Calculated properties

Formula	Space group	Case	Method	Remark	Result	expt.
Mo2TaSi3	Amm2	-	GGA-PBEsol	-	heat of formation -0.2 eV per atom	-
In2O3	C2/m	-	GGA-PBEsol	without LO-TO splitting	highest Γ-point phonon frequency 627 cm-1	In2O3 (cubic bixbyite, Ia-3): highest zone-centre phonon = 628 cm⁻¹ (powder, 300 K, Raman scattering)
2H-WS2	P6_3/mmc	uniaxial [11-20] strain of +2.25%	rev-vdW-DF2	-	average volume per atom 18 Å³/atom	unstrained WS2 (P63/mmc): volume = 17.68 Å³/atom (diffraction)
Rb2K2Sr3CaSb4	Fmm2	-	DFT-LDA	-	hole effective mass mh* harmonically averaged over directions 0.905 mₑ	-
SrPtGe3	I4mm	same cell size and shape as SrNiGe3	vdW-DF3-opt2	-	calculated Eg 0.0 eV	unstrained SrPtGe3 (BaNiSn3 type, I4mm): band gap = 0 eV (a metal, no gap)
Ca2Sn3Al	Cm	-	MACE-MPA-0 (machine-learned potential)	-	heat of formation -0.4 eV per atom	-
ScAl2N3	I-4m2	at 2.5 gigapascals	PET-OMAD-S (machine-learned potential)	-	average volume per atom 11 Å³/atom	-
ordered Mg0.25Hg0.25Zn0.5S	I-42m	-	PET-OMat-S+D3(BJ) (machine-learned potential)	-	bulk modulus B 66 GPa	-
ordered BaS0.5Se0.5	R-3m	-	N12-SX	-	calculated Eg 3.0 eV	-
Sr2HfO4	Pbam	(001) in-plane biaxial strain of -1.5%	vdW-DF-cx	-	calculated Eg 3.5 eV	-
ordered Sc0.5Al0.5N	P-4m2	at 4 gigapascals	r²SCAN	without LO-TO splitting	highest Γ-point phonon frequency 686 cm-1	-
CsTlIn2Br4	P2/m	-	r²SCAN	-	lowest optical phonon frequency at Γ (imaginary shown as negative) -41.04 cm-1; ε∞ (isotropic average) 4.134; orientationally averaged refractive index in the long-wavelength limit 2.033	-
BaNiSn2Ge	I4mm	-	MACE-MPA-0 (machine-learned potential)	-	heat of formation -0.5 eV per atom	-
Ba2YZrO6	C2/m	(001) in-plane biaxial strain of -2.4%	optB86b-vdW	-	density of states within about 0.2 eV of the Fermi energy 1.020 states/eV per atom	-
ordered SrAgP0.5As0.5	P-6m2	at 3 gigapascals	GGA-PBEsol	-	lowest optical phonon frequency at Γ (imaginary shown as negative) 54.61 cm-1	-
ordered BeS0.5Se0.5	I-42d	at 4 gigapascals	GGA-PBEsol	-	lowest optical phonon frequency at Γ (imaginary shown as negative) 156.1 cm-1; ε∞ (isotropic average) 5.874; orientationally averaged refractive index in the long-wavelength limit 2.424; Δn (ne − no) 0.001	-
VMnAl2	F-43m	-	PET-OMat-S (machine-learned potential)	-	speed of sound (longitudinal, polycrystalline) 6.523 km s⁻¹; speed of sound (shear waves, polycrystal) 3.250 km s⁻¹; Debye temperature derived from elastic moduli 461.6 K	-
NaAlSbH	P6_3mc	-	GGA-PBEsol	-	hole effective mass mh* harmonically averaged over directions 0.264 mₑ; isotropic shear modulus μ (Hill approximation) 18.74 GPa; Young's modulus (Voigt–Reuss–Hill average) 46.19 GPa; elastic stiffness constant C11 75.34 GPa; elastic stiffness constant C12 24.31 GPa	-
ordered Mg0.5Hg0.5SnP2	I-4	-	MACE-MPA-0 (machine-learned potential)	-	bulk modulus B 66 GPa	-
NaFeO3	R-3c	-	r²SCAN	not the ground state	lowest optical phonon frequency at Γ (imaginary shown as negative) -287.6 cm-1	-
ordered Hg0.25Zn0.75S0.75Te0.25	R3m	uniaxial [1-100] strain of +1.6%	PET-MAD-S 1.6+D3(BJ) (machine-learned potential)	-	lowest optical phonon frequency at Γ (imaginary shown as negative) 16.84 cm-1	-
LaScCo4Ni2C2	I4/mmm	-	MS-PBEl	-	heat of formation 0.0 eV per atom	-
Cs2NaAlCl6	Fm-3m	-	r²SCAN	without LO-TO splitting	highest Γ-point phonon frequency 326 cm-1	-
MoRuNi2	I4/mmm	-	rev-vdW-DF2	-	average volume per atom 13 Å³/atom	-
Al4BP5	I-4m2	-	EV93	-	hole effective mass mh* harmonically averaged over directions 0.394 mₑ	-
ordered Ga0.75Al0.25P0.75As0.25	Cm	-	r²SCAN	-	average volume per atom 21 Å³/atom	-
GaAl2P2Sb	I-4m2	uniaxial [001] strain of -2.4%	rSCAN	-	average volume per atom 23 Å³/atom	-
Cs4AuI2Cl	P2/m	-	HSE06+BSE	-	binding energy of the first direct exciton 1.408 eV; n(589 nm) with excitonic effects 2.058	-
Zr4In3	P6/mmm	-	GGA-PBEsol	-	ρ_calc 7.823 g/cm^3; average nearest-neighbor distance 2.845 Å; cell parameter a 5.669 Å; lattice parameter c 5.409 Å; mean first-shell distance at the Zr site 3.275 Å	-
ordered In0.6Ga0.4As	R3m	(0001) in-plane biaxial strain of +1.5%	SevenNet-l3i5 (machine-learned potential)	without LO-TO splitting	highest Γ-point phonon frequency 223 cm-1	unstrained In0.6Ga0.4As (alloy, F-43m): highest zone-centre phonon = 255 cm⁻¹ (far-infrared reflectivity)
SiSSe	C2/m	at 3 gigapascals	rVV10	-	average volume per atom 23 Å³/atom	-
Fe3RuGa12	Amm2	-	r²SCAN+rVV10	-	me* 0.90 mₑ	-